Simulation summary

BiO6Pb2Sc (P21/c), (010) surface plane, 11.7 Å film
functional: HISS+SOC
calculated band gap: 2.97 eV

B2CoFe2 (P4/mbm), (101) surface plane, 5.0 Å film
functional: r2SCAN
calculated band gap: 0.00 eV

AlAsS4 (I-4)
functional: PBEsol
calculated band gap: 1.42 eV

BeS2Zn (I-42d), (110) surface plane, 7.2 Å film
functional: r2SCAN
calculated band gap: 3.72 eV

Al2Mo2Ti (P4/mbm)
functional: HSE06
calculated band gap: 0.00 eV

Cs4Cu3AgO4 (Fmm2)
functional: RS-DDH
calculated band gap: 3.36 eV

O3S3Si2Sr2 (Fmmm)
functional: LDA
calculated band gap: 0.00 eV

NbSi2Ti2 (P4/mbm)
functional: PBEsol
calculated band gap: 0.00 eV

CoGe2Ir (P4/mmm), (110) surface plane, 4.1 Å film
functional: PBEsol+DMFT
calculated band gap: 0.00 eV

BaScCuTe3 (P21/m), (010) surface, 8.5 Å film
functional: PBEsol
calculated band gap: 1.14 eV

PtO2 (Pa-3), (110) surface, 10.4 Å film
functional: HSE06
calculated band gap: 1.14 eV
expt.: PtO2 (P-3m1): band gap = 1.8 eV (nanostructure, quoted from Jin et al.)

CuIn3Ir2Mg3 (P-62m)
functional: HSE06
calculated band gap: 0.00 eV

AlIn3AsSb3 (Cm)
functional: HSE06
calculated band gap: 0.65 eV

Ni2AgAl3 (P3m1), (11-20) surface, 5.6 Å film
functional: r2SCAN
calculated band gap: 0.00 eV

Ga2GeMn2 (P-3m1)
functional: r2SCAN
calculated band gap: 0.00 eV

Al3Pt4Zn (I4/mmm), (100) surface plane, 10.0 Å film
functional: HSE06
calculated band gap: 0.00 eV

GaHf3Sb2Zr3 (P-62m), (10-10) surface plane, 19.5 Å film
functional: HSE06
calculated band gap: 0.00 eV

S2Sc3Se2 (C2/m)
functional: mTASK
calculated band gap: 0.00 eV

Al2MoO6 (P42/mnm)
functional: r²SCAN-L
calculated band gap: 1.08 eV

Mg3Y3Rh2Zn (P-62m), (10-10) surface, 19.2 Å film
functional: r2SCAN
calculated band gap: 0.00 eV

perovskite-type BCeRh3
functional: r2SCAN
calculated band gap: 0.00 eV
expt.: band gap = 0 eV (a metal, no gap)

ordered Zn0.2Cd0.8Se (I-4)
functional: HSE06
calculated band gap: 1.64 eV

Al2PAs (R-3m), (11-20) surface, 7.2 Å film
functional: LDA
calculated band gap: 0.00 eV

La2Ni3Si2 (C2/m)
functional: HISS+SOC
calculated band gap: 0.00 eV

ordered Sc0.5Al0.5N (P4/nmm), (110) surface plane, 10.8 Å film
functional: HSE06
calculated band gap: 1.91 eV

Y2Zn2Al (P4/mbm), (100) surface, 10.4 Å film
functional: HSE12
calculated band gap: 0.00 eV

AlLa3Mg (Cmcm), (001) surface plane, 10.9 Å film
functional: BLYP
calculated band gap: 0.00 eV

Ag2RuBr6 (R-3), sheet, 2 layers
functional: HSE06+D3(BJ)
calculated band gap: 0.74 eV

In5NiPd4 (P4/mmm), (101) surface plane, 12.6 Å film
functional: r2SCAN
calculated band gap: 0.00 eV

CoIr4Ru4, (100)-oriented slab, about 8 Å thick (on the ordered crystal's own axes)
functional: HSE06
calculated band gap: 0.00 eV

B2Ba2NiO6 (C2/m)
functional: r2SCAN
remark: doubtful: two programs disagree under PBEsol
calculated band gap: 2.46 eV

LaVO3, (100) film, about 8 Å thick
functional: HSE06
remark: not the ground state; doubtful
calculated band gap: 2.04 eV